DFT results

With r2SCAN meta-GGA, we obtain for Sc₂Ir₃Si₅ (Ibam) a calculated energy band gap of 0.0 eV. Calculations on CsLiS (P213) with HSE06 hybrid DFT yield a calculated energy band gap of 4.0 eV. Calculations on CuGaO(PO₄) (C2/m) with HSE06 hybrid DFT yield a calculated energy band gap of 4.1 eV. Calculations on Li₂LaBO₄ (I4̄2m) with HSE06 hybrid DFT yield a calculated energy band gap of 6.0 eV. Calculations on Li₃TaO₄ (lithium orthotantalate) (Pmn2₁) with r2SCAN meta-GGA yield a calculated energy band gap of 6.0 eV. Measurements on Li3TaO4 (alloy, Fm-3m) find a band gap of 4.65 eV. With r2SCAN meta-GGA, we obtain for Sc₃Co₂ZnIn₃ (P6̄) a calculated energy band gap of 0.0 eV. With HSE06 with spin-orbit coupling, we obtain for ZnInSnN₃ (Cc) a calculated energy band gap of 1.0 eV. Calculations on rorisite (CaClF) (P4/nmm) with HSE06 hybrid DFT yield a calculated energy band gap of 7.3 eV. Calculations on Na₂MgRuH₆ (Fm3̄m) with HSE06 hybrid DFT yield a calculated energy band gap of 2.7 eV. With HSE06 hybrid DFT, we obtain for Hf₅Ge₃O₁₆ (P3₁) a calculated energy band gap of 5.7 eV. With HSE06 hybrid DFT, we obtain for AlB₂O₄F (Cm) a calculated energy band gap of 6.8 eV. With GW (G0W0@HSE06), we obtain for MgSe₂ (Pnnm) a calculated energy band gap of 2.8 eV. With r2SCAN meta-GGA, we obtain for antifluorite dirhodium phosphide a calculated energy band gap of 0.0 eV. In experiments on Rh2P (Fm-3m), the band gap is 0 eV (C1, a metal, no gap). With r2SCAN+rVV10, we obtain for Cs₂TiS₅ (P2₁) a calculated energy band gap of 1.5 eV. With HSE06 hybrid DFT, we obtain for Sr4Pt5Sn3 (Amm2) a calculated energy band gap of 0.0 eV. Calculations on Lu₂HfRe₅Al (C2/m) with r2SCAN meta-GGA yield a calculated energy band gap of 0.0 eV. With r2SCAN meta-GGA, we obtain for TlAgO₂ (R3̄m) a calculated energy band gap of 0.0 eV. Calculations on AgCuSe (P4/nmm) with r2SCAN+rVV10 yield a calculated energy band gap of 0.0 eV. With HSE06 hybrid DFT, we obtain for BiTeBr (P3m1) a calculated energy band gap of 1.7 eV. In experiments on it, the band gap is 0.6 eV (CdI2 type, approximate value). Calculations on RbNbO3 (I4/mmm) with r2SCAN meta-GGA yield a calculated energy band gap of 4.8 eV. With r2SCAN meta-GGA, we obtain for Sc₅Mg₃Ni₂Cd₂ (F4̄3m) a calculated energy band gap of 0.0 eV. Calculations on K₂CaNiF₆ (Fm3̄m) with r2SCAN meta-GGA yield a calculated energy band gap of 3.7 eV. Calculations on MnFe₃SbAs (P4mm) with r2SCAN meta-GGA yield a calculated energy band gap of 0.0 eV. With HSE06 hybrid DFT, we obtain for CsGdZnTe₃ (Cmcm) a calculated energy band gap of 2.0 eV. Measurements on CsGdZnTe3 (Cmcm) find a band gap of 2.12 eV (orthorhombic, approximate). Calculations on K2SO4 (P63mc) with HSE06 hybrid DFT yield a calculated energy band gap of 6.6 eV. Calculations on Y₂HfTaN₅ (Cm) with DFT (PBEsol) yield a calculated energy band gap of 0.8 eV. Calculations on LaGdO₃ (lanthanum gadolinium oxide) (P3̄m1) with r2SCAN meta-GGA yield a calculated energy band gap of 4.3 eV. Calculations on CsLi₂TlCl₄ (I422) with r2SCAN meta-GGA yield a calculated energy band gap of 4.3 eV. Calculations on MgMn3N (Pm-3m) with r2SCAN meta-GGA yield a calculated energy band gap of 0.0 eV. With HSE06 hybrid DFT, we obtain for Rb₂ZnCrF₆ (P4/mmm) a calculated energy band gap of 3.3 eV. Calculations on AcMnC (P4/nmm) with r2SCAN meta-GGA yield a calculated energy band gap of 0.0 eV. Calculations on Lu₂IrO₅ (C2/m) with r2SCAN meta-GGA yield a calculated energy band gap of 0.3 eV.